[r²SCAN+U+rVV10] CoSeO3·H2O (space group P21/c): maximum local magnetic moment = 2.60 μB, magnetisation μ0M = 0.00 T, energetic preference for ferromagnetism over the lowest-lying alternative ordering = -8 meV per magnetic atom
[r²SCAN] Ba3RuO6 (space group R-3): bulk modulus K = 82 GPa
[r²SCAN] CaCo2Si2 (space group I4/mmm): density ρ = 4.81 g/cm³, energy relative to competing phases = -48 meV atom⁻¹, crystal binding energy relative to isolated atoms = 4.72 eV/atom, DOS at the Fermi level = 0.32 per eV per atom
[r²SCAN] Mn2ZnGa (space group I4/mmm): V/N = 14.2 A^3/atom
[r²SCAN] Li2AgF5 (space group C2/c), (100) surface plane: ionization potential = 7.81 eV
[AFQMC on cohesion (against r²SCAN)] Cs2O2 (cesium peroxide) (space group Immm): AFQMC correction to E_coh = 0.03 eV/atom
[r²SCAN] TlAsO2 (space group Cc): net magnetization = 0.00 μ_B/atom
[the RPA on the volume (on r²SCAN's orbitals)] AgIn2AsSe2 (space group I-4m2): equilibrium volume V0 within the random phase approximation (RPA) = 27.87 A^3/atom
[r²SCANh] CdZnTe2 (space group I-42d): net magnetization = 0.00 μ_B/atom
[r²SCAN+rVV10] ordered CdTe0.25S0.75 (space group Pmn21), (100) surface plane: E_surf = 0.47 J/m2
[r²SCAN+rVV10] TlYS2 (space group R-3m): ΔEf = -1.74 eV/atom
[HSE06] KBi5S8 (space group Cm): net magnetization = 0.00 μ_B/atom
[diffusion Monte Carlo on cohesion (with LDA's fixed nodes)] MgBe2Te3 (space group Cmc21): DMC atomization energy per atom = 3.28 eV/atom
[r²SCAN+rVV10] RbGe3As3 (space group Pnma): ΔEf = -0.26 eV/atom
[r²SCAN] BaAl3Si (space group I4mm): net magnetization = 0.00 μ_B/atom
[r²SCAN+rVV10] 2H-molybdenum diselenide: ΔEf = -0.75 eV/atom [experimental value: formation enthalpy -234.4 kJ/mol (298 K, fluorine combustion calorimetry)]
[r²SCAN+rVV10] Cs2Ba2O3 (space group R-3m): density ρ = 5.53 g/cm³, energy relative to competing phases = 6 meV atom⁻¹, crystal binding energy relative to isolated atoms = 4.20 eV/atom
[r²SCAN] MgBeSi2P4 (space group I-4): modulus of rigidity = 52 GPa, tensile modulus = 130 GPa
[r²SCAN] chalcopyrite ZnSnAs2 (space group I-42d): structural energy difference, α-NaFeO2-type minus given structure = 275 meV atom⁻¹
[the RPA on formation and cohesion (on r²SCAN's orbitals)] chalcopyrite AgGaSe2 (space group I-42d): RPA atomization energy per atom = 3.10 eV/atom, E_f (RPA) = -0.549 eV/atom [experimental value: cohesive energy 3.651 eV per atom (mass spectrometry), formation enthalpy -239.4 kJ/mol (298 K, EMF)]
[r²SCAN+DMFT at 600 K with a fixed double counting] MnFeGa (space group P63/mmc), double counting: fixed, bands: r2scan, kelvin: 600: magnetic-ion character at the poorer band edge in DMFT, set to 0 if gapless or if a wide band determines the gap = 0.00 %
[r²SCAN+rVV10] Sn3S4 (space group C2/m): ΔEf = -0.43 eV/atom
[r²SCAN] Hf3ZnO (space group Pm-3m), (111) surface plane: E_surf = 1.40 J/m2
[HSE06] Ba3Zr2O7 (space group I4/mmm): calculated energy band gap = 4.68 eV
[r²SCAN] MnFeB2 (space group Pmc21): net magnetization = 1.09 μ_B/atom [experimental value: MnFeB2 (alloy, Pnma): saturation moment per atom 0.6816 μB (magnetometry)]
[LDA against the same mixture relaxed again] Mg4PtCu (space group I422), compare: mixture: ΔE_LDA vs. competing-phase mixture = 18 meV atom⁻¹
[r²SCAN] Mg2C3 (magnesium sesquicarbide) (space group C2/m): density ρ = 2.59 g/cm³, energy relative to competing phases = 112 meV atom⁻¹, crystal binding energy relative to isolated atoms = 5.14 eV/atom [experimental value: density 2.58 g/cm³ (β, monoclinic)]
[r²SCAN+U] KCr3(SO4)2(OH)6 (space group R-3m): modulus of rigidity = 43 GPa, tensile modulus = 104 GPa
[r²SCAN] Cd2ZnSe3 (space group Imm2): V/N = 26.6 A^3/atom
[r²SCAN] ordered CuGaTe1.5Se0.5 (space group C2): V/N = 25.9 A^3/atom
[r²SCAN+rVV10] alpha-copper gallium oxide: net magnetization = 0.00 μ_B/atom
[r²SCAN+rVV10] CdAl4Sb4S (space group I-4), (312) surface plane: E_surf = 0.64 J/m2